1. ordered YZn$_{2}$Al$_{1.5}$Ga$_{0.5}$ (C222): r²SCAN theoretical density 5.427 g/cc, average distance from each atom to its closest neighbor 2.591 Å, cell length a 5.755 Å, b-axis length 10.94 Å, cell length c 5.734 Å, average distance d$_{avg}$ from Ga to the 4 nearest atoms 2.554 Å
2. Zn$_{2}$Mg$_{2}$Ba (I4/mmm): r²SCAN theoretical density 4.036 g/cc, average distance from each atom to its closest neighbor 2.935 Å, cell length a 4.598 Å, cell length c 12.32 Å, average of the 16 shortest interatomic distances from the Ba site 3.682 Å
3. PtRuZrSc (F$\bar{4}$3m), +2% (001) biaxial strain: PET-OMat-S (machine-learned potential) mean atomic volume 17.9 Å^3/atom
4. RhPdCaP$_{2}$ (I$\bar{4}$m2): PET-OMat-S (machine-learned potential) mean atomic volume 16.4 Å^3/atom
5. α-V2O5 (Pmmn): HSE calculated smallest valence-to-conduction band gap at the same k-point 3.747 eV [experimental value: smallest direct gap 2.3 eV (powder, diffuse reflectance)]
6. ordered In$_{0.2}$Ga$_{0.4}$Al$_{0.4}$Sb (R3m): r²SCAN cell length a 4.408 Å, cell length c 54.05 Å, theoretical density 5.022 g/cc, average distance from each atom to its closest neighbor 2.677 Å
7. Y2In2AlN5 (R-3m), +1.5% shear strain between [0001] and [11-20]: r²SCAN calculated E$_{gap}$ 1.84 eV
8. Ca3As2P (P-62m): PET-OMAD-S (machine-learned potential) mean atomic volume 24.8 Å^3/atom
9. Sr$_{3}$SeO$_{6}$ (R$\bar{3}$): HSE06+BSE binding energy of the first direct exciton 1.532 eV, refractive index at 589 nm including excitonic effects 1.958
10. Al$_{3}$IrTi (P3m1): HSE C33 267.5 GPa, C44 60.73 GPa, Poisson's ratio from the Hill-averaged bulk and shear moduli 0.290, longitudinal sound velocity v$_{l}$ (polycrystalline) 6.058 km/s, polycrystalline transverse sound velocity 3.292 km/s, Θ$_{D}$ (elastic) 427.4 K
11. Y$_{2}$H$_{2}$SeS$_{3}$ (Pm), +0.75% uniaxial strain parallel to [010]: PET-OMat-S+D3(BJ) (machine-learned potential) mean atomic volume 21.5 Å^3/atom
12. FeCaC (P4/nmm): HSE calculated E$_{gap}$ 0.00 eV